First-principles data

CuCo (P3m1, #156) | DFT-PBE | density of states within about 0.2 eV of the Fermi level 0.572 states/eV per atom | mean Fermi velocity 4.517 10⁵ m/s | spin polarisation near the Fermi level -43.60 % | largest spin moment on one atom 1.647 μB | Drude plasma energy (mean over directions) 6.344 eV | Drude plasma energy (in the basal plane) 6.718 eV
Zn3HgTe4 (Amm2, #38), ordered, space group Ima2 | DFT-PBEsol | density 6.379 g/cm³ | mean distance to the nearest neighbour 2.652 Å | lattice constant a 4.366 Å | lattice constant b 8.740 Å | lattice constant c 12.38 Å
ThGa2 (P6/mmm, #191), biaxially strained by +1.5% in the (0001) plane | PET-OMat-S (machine-learned potential) | lowest optical phonon at the zone centre (negative if imaginary) 27.91 cm⁻¹
calcite-type ferric borate | PBE+U | largest spin moment on one atom 4.320 μB [experiment: ordered moment 4.7 μB (for Fe, at 77 K)]
sphalerite (zinc sulphide) | DFT (LDA) | Poisson's ratio (Hill average) 0.310 | longitudinal speed of sound in a polycrystal 5.606 km/s | transverse speed of sound in a polycrystal 2.940 km/s | elastic Debye temperature 370.2 K [experiment: Poisson's ratio 0.29 (sphalerite, CVD material), longitudinal speed of sound 5.38 km/s (sphalerite, isotropic polycrystalline average), transverse speed of sound 2.78 km/s (from the shear modulus and density), Debye temperature 315 K (zincblende)]
HfZrTi2Si8 (Amm2, #38) | DFT-PBEsol | energy of formation -0.68 eV per atom
Cd2SnGeO6 (R3, #146) | MACE-MPA-0 (machine-learned potential) (remark: without LO-TO splitting) | top optical phonon 675 cm⁻¹
Sn2Si4C5Ge (P3m1, #156) | DFT (LDA) | density of states within about 0.4 eV of the Fermi level 0.167 states/eV per atom
Sc6ZnInC2 (P4/mmm, #123) | MACE-MPA-0 (machine-learned potential) | energy of formation -0.59 eV per atom
FeCoB2 (Imma, #74) | DFT-PBEsol | density of states within about 0.2 eV of the Fermi level 0.598 states/eV per atom | spin polarisation near the Fermi level -29.05 % | largest spin moment on one atom 1.193 μB
Mg2H2GeO5 (Imm2), on the lattice of Mg2H2SiO5 | DFT-PBEsol | mean distance to the nearest neighbour 1.511 Å
cubic aluminum nitride (F-43m, #216) | DFT-r2SCAN | volume 10.4 Å³ per atom [experiment: AlN (P63mc): volume 10.43 Å³/atom (diffraction)]
KMoAl2F6 (Fm-3m, #225) | HSE06@PBE | largest spin moment on one atom 2.433 μB
tetragonal tungsten(VI) oxide (P4/nmm, #129), uniaxial ε_[110] = +3%, ε⊥ = 0 | HSE06@PBE | calculated band gap 2.15 eV [experiment: unstrained WO3 (P21/c): band gap 2.76 eV]
Te (Pm-3m) | DFT (LDA) | density of states within about 0.2 eV of the Fermi level 0.597 states/eV per atom | mean Fermi velocity 15.18 10⁵ m/s
Mg2Zn3O5 (I-4m2, #119), uniaxial strain ε = +0.75% along [001] | DFT (LDA) | hole mass (harmonic mean over directions) 0.818 m_e
Mg3SiSe (P3m1, #156) | MACE-MPA-0 (machine-learned potential) | elastic constant C11 34.64 GPa | elastic constant C12 59.50 GPa | elastic constant C13 6.15 GPa | elastic constant C33 30.58 GPa | elastic constant C44 -23.14 GPa
Sc3AlN (Pm-3m), on the lattice of Sc3InN | DFT (LDA) | bulk modulus 111 GPa
Cd4Se3Te (P3m1, #156), biaxially strained by +2.4% in the (0001) plane | DFT (LDA) | energy relative to the unstrained cell 8.569 meV/atom | mean in-plane stress, positive in tension 1.933 GPa
HfFeSe (F-43m, #216), uniaxial strain ε = +2.4% along [111] | DFT-PBEsol | volume 15.9 Å³ per atom
delafossite YCuO2 (R-3m, #166), uniaxial strain ε = -0.5% along [0001] | DFT-PBEsol | mean transverse strain 0.185 %
Cs2SnPbBr3Cl3 (Pmmm, #47) | MACE-MPA-0 (machine-learned potential) | volume 39.7 Å³ per atom
PdHgP4 (Pc, #7) | PET-MAD-S 1.6 (machine-learned potential) | energy of formation -0.09 eV per atom
Pt3NiGe2Si2 (Pm), +2% biaxial strain in the (100) plane | PET-OMat-S (machine-learned potential) | volume 15.7 Å³ per atom
YSc5N6 (Pmmm, #47), -3% (001) biaxial strain, out-of-plane dimension fixed | MACE-MPA-0 (machine-learned potential) | energy relative to the unstrained cell 33.66 meV/atom | mean in-plane stress, positive in tension -16.07 GPa
TaNb3N4 (P-6m2, #187) | PET-OMAD-S (machine-learned potential) | elastic constant C44 183.4 GPa | Poisson's ratio (Hill average) 0.239 | longitudinal speed of sound in a polycrystal 7.434 km/s | transverse speed of sound in a polycrystal 4.354 km/s | elastic Debye temperature 653.0 K
Nb2CSi (Pmmn, #59), 6 GPa | DFT-PBE | lattice constant a 3.087 Å | lattice constant b 4.730 Å | lattice constant c 7.568 Å | density 6.791 g/cm³ | mean distance to the nearest neighbour 2.233 Å | shortest distance from Nb to its first shell of neighbours 2.108 Å
palladium(II) sulfide (PdS) (P63mc, #186) | DFT-PBE | energy of formation -0.09 eV per atom [experiment: PdS (P42/m): formation enthalpy -75 kJ/mol]
KNaH2S2 (Pm, #6), biaxially strained by -0.5% in the (001) plane | DFT-PBE | lowest optical phonon at the zone centre (negative if imaginary) 45.76 cm⁻¹ | mean electronic relative permittivity 2.968 | long-wavelength refractive index (mean over directions) 1.723
TiNbCo6 (P4/mmm, #123), uniaxial strain ε = +1% along [001] | DFT-PBE | density of states within about 0.2 eV of the Fermi level 1.111 states/eV per atom
sulphur (S) (P3121, #152) | PET-OMAD-S+D3(BJ) (machine-learned potential) (remark: doubtful: it relaxed to a cell whose proportions differ from the given one's by over 8%) | bulk modulus 28 GPa [experiment: S (orthorhombic, Fddd): bulk modulus 7.7 GPa]
KNaLi2Se2 (P4mm, #99) | PBE0@PBE | calculated band gap 3.72 eV